DFT results

HSE06 run on BaEuZnS3 in Cmcm finished: theoretical smallest direct band-gap energy Eg,dir = 1.15 eV
r²SCAN run on Ba2Ag3Sn5 in P-4m2 finished: Drude plasma frequency = 3.79 eV, rms electron group velocity at EF = 7.16 ×10⁵ m/s, electrical resistivity times electron MFP = 26.3 ×10⁻¹⁶ Ω m², ħω_p,min = 2.13 eV, maximum plasma frequency = 4.39 eV, ρ × λ (best axis) = 20.5 ×10⁻¹⁶ Ω m²
r²SCAN run on Sr6Pt(CN2)2N3 in P2_12_12 finished: hydrostatic pressure coefficient of the energy gap = -10.4 meV/GPa, theoretical change in band gap per unit volumetric strain = 0.66 eV, theoretical logarithmic volume derivative of the minimum direct bandgap = 0.00 eV, relative change in magnetic moment per unit volumetric strain, (dM/M)/(dV/V) = 0.24, bulk modulus (K) = 63.5 GPa
r²SCAN run on La3Ni2Zn9 in Immm finished: lanthanum 5d occupation number per atom = 3.0, occupied La 5d band center relative to the Fermi level = -2.22 eV, lanthanum 4f occupation number per atom = 0.2, occupied La 4f band center relative to the Fermi level = -1.42 eV, nickel 3d occupation number per atom = 9.0, occupied Ni 3d band center relative to the Fermi level = -1.55 eV
r²SCAN run on RbNbO(P2O7) in P2_1/c finished: principal component of the electric field gradient at the rubidium site = 3.77 ×10²¹ V/m², η of the EFG at Rb = 0.18, magnitude of the Rb quadrupole coupling constant = 12.2 MHz, highest Rb NQR frequency = 6.12 MHz, principal component of the electric field gradient at the niobium site = -6.21 ×10²¹ V/m², η of the EFG at Nb = 0.18
r²SCAN+U run on Na5CoF8 in Cmmm finished: principal component of the electric field gradient at the cobalt site = 21.7 ×10²¹ V/m², η of the EFG at Co = 0.22, magnitude of the Co quadrupole coupling constant = 221 MHz, highest Co NQR frequency = 47.1 MHz
r²SCAN+U run on Sr2FeGe2O7 in P2_12_12 finished: hydrostatic pressure coefficient of the energy gap = -6.5 meV/GPa, theoretical change in band gap per unit volumetric strain = 0.52 eV, theoretical logarithmic volume derivative of the minimum direct bandgap = 0.44 eV, relative change in magnetic moment per unit volumetric strain, (dM/M)/(dV/V) = 0.05, bulk modulus (K) = 79.8 GPa
r²SCAN run on C16H15NO3S in P-1 finished: r2SCAN Eg w/o SOC = 3.15 eV
HSE06 run on Sr3Fe2O5Cl2 in I4/mmm finished: theoretical smallest direct band-gap energy Eg,dir = 3.69 eV [observed: band gap 2.2 eV (ellipsometry)]
r²SCAN+U shifted to the HSE06 gap run on Rb7DyFe6O2(PO4)8 in P-1 finished: static refractive index n(0) = 1.70, ε_inf = 2.89, refractive index at a wavelength of 589 nm = 1.73, birefringence Δn at long wavelengths = 0.040, birefringence Δn at 589 nm = 0.051, reciprocal dispersive power = 26
HSE06 run on RbK2LiH4 in Cmcm finished: theoretical energy band gap = 4.3 eV
r²SCAN run on ScHf2Si2 in P4/mbm finished: C11 = 262 GPa, C12 = 58.3 GPa, C13 = 89.4 GPa, C33 = 197 GPa, C44 = 115 GPa, C66 = 83.4 GPa
r²SCAN run on Ba2Pd4Sn3Ge in P-4m2 finished: product of resistivity and electron mean free path along the least favourable axis = 42.2 ×10⁻¹⁶ Ω m²
r²SCAN+rVV10 run on C14H8N6O4Pb in P2_12_12 finished: oxygen 2p occupation number per atom = 4.7, band center ε_2p − E_VBM of occupied O states = -3.54 eV, nitrogen 2p occupation number per atom = 3.3, band center ε_2p − E_VBM of occupied N states = -4.83 eV, hydrogen 1s occupation number per atom = 0.6, band center ε_1s − E_VBM of occupied H states = -6.64 eV
r²SCAN run on MnAgAuGa in P-4m2 finished: Fermi-level DOS including spin-orbit effects = 0.24 per eV per atom
HSE06 run on AgSeF5 in Pnma finished: theoretical smallest direct band-gap energy Eg,dir = 5.25 eV, theoretical band gap including spin-orbit coupling = 5.09 eV, theoretical spin-orbit-corrected direct band-gap energy = 5.11 eV
r²SCAN+rVV10 run on Sr2SnSe5 in P2_12_12 finished: ΔE(VB1–VB2) = 0.00 eV
r²SCAN run on Co3In2Ge2 in C2/m finished: density of states at the Fermi energy = 0.42 per eV per atom
r²SCAN+rVV10 run on Na2InPaTe4 in P2/m finished: Drude plasma frequency = 1.71 eV, rms electron group velocity at EF = 3.27 ×10⁵ m/s, electrical resistivity times electron MFP = 60.5 ×10⁻¹⁶ Ω m², ħω_p,min = 0.38 eV, maximum plasma frequency = 2.11 eV, ρ × λ (best axis) = 40.5 ×10⁻¹⁶ Ω m²
r²SCAN run on LaNiAl in C2/m finished: volume = 21 A^3/atom
r²SCAN+rVV10 run on C8H15N3S in P-1 finished: effective electron mass along a direction 5° from [010] = 0.76 m_0, effective mass of electrons at an angle of 5° to the normal of the (100) plane = 2.7 m_0
r²SCAN+rVV10 run on CaPt2Bi2 in P2_1/m finished: hyperbolic bandwidth = 0.00 eV, avg. Im ε_inter for λ from 800 to 2500 nm = 34
r²SCAN run on CaCu3Ga2Ru2O12 in C2/m finished: magnetic moment on the ruthenium atom = 1.32 μB
r²SCAN+U run on CuAl2Si2O7F2 in Pnma finished: copper 3d occupation number per atom = 9.2, band center ε_3d − E_VBM of occupied Cu states = -2.86 eV, aluminum 3p occupation number per atom = 0.6, band center ε_3p − E_VBM of occupied Al states = -4.80 eV, silicon 3p occupation number per atom = 0.9, band center ε_3p − E_VBM of occupied Si states = -4.64 eV